hexagonal Ta5Si3 (P63/mcm): theory against experiment

Density. Calculations give 12.7 g/cm³ with PBE, 13.03 g/cm³ with PBEsol and 12.9 g/cm³ with r2SCAN. In the lab it is 13.06 g/cm³ (hexagonal, theoretical density).

Band gap. Calculations give 0.00 eV with optB86b-vdW, 0.00 eV with WC, 0.00 eV with RPBE, 0.00 eV with PBEsol, 0.00 eV with revPBE, 0.00 eV with r²SCAN+rVV10, 0.00 eV with PW91, 0.00 eV with LAK, 0.00 eV with r2SCAN, 0.00 eV with PBE and 0.00 eV with LDA. In the lab it is 0 eV (hexagonal, metallic, no gap).

Lattice constant a. Calculations give 7.52 Å with PBE, 7.497 Å with r2SCAN and 7.464 Å with PBEsol. Measurements give 7.474 Å.

Lattice constant c. Calculations give 5.271 Å with PBE, 5.22 Å with PBEsol and 5.242 Å with r2SCAN. Experiment gives 5.212 Å, 5.225 Å, 5.215 Å (Mn5Si3 type, Nowotny phase) and 5.23 Å (D8_8).